First-principles data

CdNa2Cl4 (#55) | DFT (r2SCAN) | calculated band gap 4.39 eV
Bi2YO4Cl (#123) | DFT (r2SCAN) | calculated band gap 1.87 eV [expt.: band gap 2.5 eV (powder, diffuse reflectance)]
TiPb3O6 (#36) | r2SCAN+rVV10 | calculated band gap 1.35 eV
BaGa2GeS6 (P1) | DFT (r2SCAN) | calculated band gap 3.18 eV [expt.: BaGa2GeS6 (trigonal, R3): band gap 3.23 eV]
BeCu2SiTe4 (#121) | r2SCAN+rVV10 | calculated band gap 0.31 eV
In2CaO4 (#63) | DFT (r2SCAN) | calculated band gap 2.36 eV [expt.: In2CaO4 (orthorhombic, Pnma): band gap 3.88 eV (powder, diffuse reflectance)]
ThBa2S6 (#137) | r2SCAN+rVV10 | calculated band gap 1.51 eV [expt.: band gap 2.46 eV (optical measurement)]
HfSrBaS4 (#107) | r2SCAN+rVV10 | calculated band gap 1.01 eV
Bi2Zn2Ba2O (#194) | r2SCAN+rVV10 | calculated band gap 0.10 eV
ScRbS2 (#166) | DFT (r2SCAN) | calculated band gap 2.13 eV
AlZn2AgO4 (#121) | DFT (r2SCAN) | calculated band gap 0.77 eV
Sr6N2Te3 (#139) | r2SCAN+rVV10 | calculated band gap 1.06 eV
Si64Se (#215) | DFT (r2SCAN) | calculated band gap 0.00 eV
Ruddlesden-Popper Fe2Sr3O6 | r2SCAN+U | calculated band gap 2.31 eV
pyrite-type CdSe2 (Pa-3) | r2SCAN+rVV10 | calculated band gap 1.01 eV
AgSrF4 (#140) | DFT (r2SCAN) | calculated band gap 1.39 eV
spinel MnCo2S4 | DFT (r2SCAN) | calculated band gap 1.00 eV
MgCa2N2 (#14) | DFT (r2SCAN) | calculated band gap 1.93 eV
Cu8Fe2O21P4 (#5) | r2SCAN+U | calculated band gap 0.93 eV
MgCu2SiSe2S2 (#42) | DFT (r2SCAN) | calculated band gap 1.67 eV
PaNd2Na3Te6 (#12) | r2SCAN+rVV10 (remark: 4f levels left out) | calculated band gap 0.00 eV
FeOCl-type TiNBr | r2SCAN+rVV10 | calculated band gap 0.89 eV
Zr2Te (#62) | DFT (r2SCAN) | calculated band gap 0.00 eV
ZnK2Si2O6 (#20) | DFT (r2SCAN) | calculated band gap 4.69 eV
CdSbS2Br (C2/m) | DFT (r2SCAN) | calculated band gap 1.86 eV
Ba3GeS5 (Pnma) | r2SCAN+rVV10 | calculated band gap 2.51 eV [expt.: band gap 3.0 eV (orthorhombic, single crystal)]
L11 AgSbTe2 | r2SCAN+rVV10 | calculated band gap 0.00 eV [expt.: AgSbTe2 (Fm-3m): band gap 0.01 eV (very narrow gap, indirect)]
Zr2CN (#166) | DFT (r2SCAN) | calculated band gap 0.00 eV
MoCrO3 (#148) | r2SCAN+U | calculated band gap 2.93 eV
TaTiCa2O6 (#11) | r2SCAN+U | calculated band gap 0.89 eV
MgLaB3O7 (#67) | DFT (r2SCAN) | calculated band gap 4.93 eV
NaRb2P (#194) | r2SCAN+rVV10 | calculated band gap 0.65 eV